SnSiGe2 (P31m), -1.5% biaxial strain in the (0001) plane by GGA-PBEsol -> volume 24 Å³ per atom
Hf$_{2}$MoSi$_{6}$ (I4/mmm) by GGA-PBEsol -> volume 15 Å³ per atom
TiWCP (P-6m2), -0.5% uniaxial strain along [0001] by GGA-PBEsol -> volume 12 Å³ per atom
B2 nickel monoaluminide by GGA-PBE -> volume 12 Å³ per atom [experiment: volume 11.96 Å³/atom (diffraction)]
CaPbP (P$\bar{6}$m2) by MACE-MPA-0 (machine-learned potential) -> volume 27 Å³ per atom
W$_{2}$MoCrN$_{4}$ (P$\bar{3}$m1), [0001] axis strained uniaxially by -3% by SevenNet-0 (machine-learned potential) -> volume 10 Å³ per atom
cristobalite-type BPO4 (I-4) by PET-OMat-S (machine-learned potential) -> volume 11 Å³ per atom [experiment: volume 10.38 Å³/atom (diffraction)]
Li$_{2}$PdO$_{2}$ (Immm) by GGA-PBE -> volume 11 Å³ per atom [experiment: volume 10.41 Å³/atom (diffraction)]
NbW$_{2}$Mo$_{2}$ (Cm) by GGA-PBE -> volume 16 Å³ per atom
nickel monosilicide (Pmmn), [001] axis strained uniaxially by -1.5% by GGA-PBEsol -> volume 11 Å³ per atom [experiment: unstrained NiSi (Pnma): volume 12.09 Å³/atom (diffraction)]
ordered Ga$_{0.75}$Al$_{0.25}$N (Cm), [001] axis strained uniaxially by -1.5% by SevenNet-0 (machine-learned potential) -> volume 11 Å³ per atom
Li$_{8}$ZrO$_{6}$ (R$\bar{3}$) by GGA-PBEsol -> volume 9 Å³ per atom
Ta5MoN6 (P-6m2), +1.2% biaxial strain in the (0001) plane by PET-MAD-S 1.6 (machine-learned potential) -> volume 11 Å³ per atom
Pb$_{6}$ZnSe$_{7}$ (R$\bar{3}$m) by MACE-MPA-0 (machine-learned potential) -> volume 28 Å³ per atom
BaPbTi$_{2}$O$_{6}$ (P4/mmm) by GGA-PBEsol -> volume 12 Å³ per atom
potassium zinc trifluoride fluoroperovskite, [001] axis strained uniaxially by -1.6% by GGA-PBE -> volume 14 Å³ per atom [experiment: unstrained KZnF3 (Pm-3m): volume 13.29 Å³/atom (diffraction)]
Hf$_{8}$N$_{5}$ (P$\bar{4}$m2), [001] axis strained uniaxially by +3.6% by r²SCAN -> volume 14 Å³ per atom
ordered Sn$_{0.5}$Ge$_{0.5}$ (I$\bar{4}$m2), [110] axis strained uniaxially by +1.2% by PET-OMAD-S (machine-learned potential) -> volume 23 Å³ per atom
CsCl-type caesium auride (Pm$\bar{3}$m), at 6 GPa by GGA-PBE -> volume 32 Å³ per atom [experiment: CsAu (Pm-3m) at ambient pressure: volume 38.71 Å³/atom (diffraction)]
Ga$_{7}$AlP$_{3}$As$_{5}$ (Cm) by WC -> volume 22 Å³ per atom
Sr$_{2}$ScS$_{3}$F (I4mm), at 4.5 GPa by SevenNet-0 (machine-learned potential) -> volume 23 Å³ per atom
silicon(IV) oxide (I$\bar{4}$m2), -0.75% (100) biaxial strain by PET-OMat-S+D3(BJ) (machine-learned potential) -> volume 21 Å³ per atom [experiment: unstrained SiO2 (P3121): volume 12.58 Å³/atom (diffraction)]
TaNbO$_{5}$ (Pmn2$_{1}$), [001] axis strained uniaxially by +2% by PET-MAD-S 1.6 (machine-learned potential) -> volume 14 Å³ per atom
hcp Ag (P63/mmc), started as hcp by LDA -> volume 16 Å³ per atom [experiment: volume 17.81 Å³/atom (diffraction)]